[DSH] ordered Ga₀.₅Al₀.₅Te₀.₃₇₅Se₀.₆₂₅ (P3m1, #156): computed widest gap near the Fermi level = 1.603 eV, computed gap between filled and empty levels = 1.603 eV
[HSE06 hybrid DFT] Mg₂Si (P6̄2m, #189), (101̄0)-oriented surface, 6.1 Å film: computed band gap = 0.00 eV; vs expt.: bulk Mg2Si (Fm-3m): band gap = 0.77 eV (extrapolated to 0 K)
[HSE06 hybrid DFT] LaY₅Ni₄Au₄ (P1, #1): density of states within about 0.4 eV of the Fermi level = 0.500 states/eV per atom, energy of mixing from La3Ni2Au2 and Y3Ni2Au2 in the C2/m structure = 8.445 meV/atom
[GGA-PBEsol] ScCoZn (P31m, #157), neutral antisite cobalt on the zinc sublattice, 27-atom cell, from the pure elements: defect formation energy = 0.31 eV
[rev-vdW-DF2] YSc2Ti3Pt3 (Amm2) (remark: doubtful: it includes the strain energy of another functional's geometry): energy of mixing from ScTiPt and YTiPt in the P-62m structure = 4.627 meV/atom
[HSEsol] CuPtSb (F4̄3m, #216), (110)-oriented surface, 6.4 Å film (remark: doubtful: it includes the strain energy of another functional's geometry): surface energy = 1.05 J/m2
[GGA-PBEsol] Mg₂Ge₃O₈ (C2/m, #12): mean electron mass = 0.33 m_e
[DFT-LDA] PbGeTeO₆ (P312, #149), (112̄0)-oriented surface, 10.2 Å film: ionization energy = 7.47 eV
[r2SCAN meta-GGA] Hf₂C (Fd3̄m, #227), substitutional zirconium on the hafnium site, 1 in 32: lattice constant a = 9.250 Å, mean distance from the doped site to its 3 nearest neighbours = 2.293 Å, change in volume per atom = 0.193 %
[HISS] Ac₂SiBr₂ (P3̄m1, #164), atomically thin sheet, 3 layers: electron affinity = 4.06 eV
[PET-OMat-S (machine-learned potential)] NbS (P3̄m1, #164), substitutional sodium on the niobium site, 1 in 18: substitution energy = -0.15 eV
[r2SCAN meta-GGA] Li₂LaBiSe₄ (P2/m, #10), substitutional antimony on the selenium site (next to 2 Bi, 1 La and 3 Li), 1 in 16: lattice constant a = 7.172 Å, lattice constant b = 4.206 Å, lattice constant c = 7.446 Å, mean distance from the doped site to its 6 nearest neighbours = 3.129 Å, change in volume per atom = 2.152 %
[GGA-PBEsol] LaCuNiGe₂ (P4/nmm, #129): energy of formation = -0.69 eV/atom
[r2SCAN meta-GGA] Sc₃AlSe₄Te₂ (C2, #5): hole mass (harmonic mean over directions) = 0.293 m_e, shear modulus (Hill average) = 28.47 GPa, Young's modulus (Hill average) = 71.27 GPa, highest zone-centre vibration of the computed cell = 300.7 cm⁻¹, energy of mixing from Sc2Se2Te and Al2Se2Te in the Immm structure = 22.15 meV/atom, Poisson's ratio (Hill average) = 0.252
[HISS] Cu₁₄ZnSn (Amm2, #38), neutral missing copper atom (site 5 of 7), 48-atom cell: density of states within about 0.4 eV of the Fermi level = 0.218 states/eV per atom
[r2SCAN meta-GGA] Ti₂Au₃ (P4/nmm, #129): net moment = 0.10 μB/atom
[r2SCAN meta-GGA] B2 USb, (110)-oriented surface, 13.0 Å film: work function = 3.92 eV
[GGA-PBEsol] LiZrRhPb (F4̄3m, #216), (110)-oriented surface, 9.2 Å film: work function = 3.33 eV
[r2SCAN meta-GGA] In₃Au₄Sb₃Bi₂ (Cm, #8): density of states within about 0.4 eV of the Fermi level = 0.344 states/eV per atom
[GGA-PBEsol] Ba3MgY3Se8 (R-3m): density of states within about 0.4 eV of the Fermi level = 0.208 states/eV per atom
[r2SCAN meta-GGA] YNiZn₃ (P2₁/m, #11): lattice constant a = 6.276 Å, lattice constant b = 4.072 Å, lattice constant c = 6.707 Å, density = 6.833 g/cm³, mean distance to the nearest neighbour = 2.485 Å, β of the conventional cell = 102.9 °
[RS-DDH] Na2InBiI6 (R3): computed widest gap near the Fermi level = 2.655 eV, computed gap between filled and empty levels = 2.655 eV
[GGA-PBEsol] ScGeTaO₆ (P4₂nm, #102), substitutional titanium on the scandium site, 1 in 4: substitution energy = 1.49 eV
[r2SCAN+D3(BJ)-ATM] ordered GaAs₀.₂₅Sb₀.₇₅ (Cm, #8), neutral missing arsenic atom (site 1 of 2), 32-atom cell, from the pure elements: defect formation energy = 3.29 eV
[GGA-PBEsol] Ba₂Pt₆SiAs (R3̄m, #166), (112̄0)-oriented surface, 13.4 Å film: surface energy = 0.98 J/m2
[DFT-LDA] In₂TeS₄ (I4/m, #87), neutral missing tellurium atom, 28-atom cell (remark: doubtful: the moment doesn't fit the electron count, so bands are partly filled on this k-mesh): net spin moment of the cell = 1.351 μB, largest spin moment on one atom = 0.147 μB
[GFN1-xTB (tight binding)] CaPb₄Te₅ (I4/m, #87): volume = 29.1 Å³/atom
[GGA-PBEsol] Ti5Mn4Co (P4/mmm), neutral Ti vacancy (site 2 of 3), 40-atom cell: density of states within about 0.4 eV of the Fermi level = 0.988 states/eV per atom, spin polarisation near the Fermi level = -32.64 %, net spin moment of the cell = 12.14 μB, largest spin moment on one atom = 1.616 μB
[GGA-PBEsol] Ba₂CaSnSe₄ (P2/m, #10), substitutional bismuth on the tin site, 1 in 4 (remark: doubtful): net spin moment of the cell = 0.114 μB, largest spin moment on one atom = 0.020 μB
[GGA-PBEsol] Au₂Cu (I4/mmm, #139) (remark: doubtful: the cells may differ in a second way, such as a distortion that only some of them made, so their differences needn't come from the stated change): density of states within about 0.4 eV of the Fermi level = 0.283 states/eV per atom
[GGA-PBEsol] ordered In₀.₅Ga₁.₅NSb (Cm, #8): density of states within about 0.2 eV of the Fermi level = 0.150 states/eV per atom, shear modulus (Hill average) = 33.09 GPa, Young's modulus (Hill average) = 87.29 GPa, Poisson's ratio (Hill average) = 0.319, longitudinal speed of sound in a polycrystal = 4.437 km/s, transverse speed of sound in a polycrystal = 2.287 km/s
[HISS] In₈Al (I4/mmm, #139), (100)-oriented surface, 15.2 Å film (remark: doubtful: it includes the strain energy of another functional's geometry): surface energy = 0.43 J/m2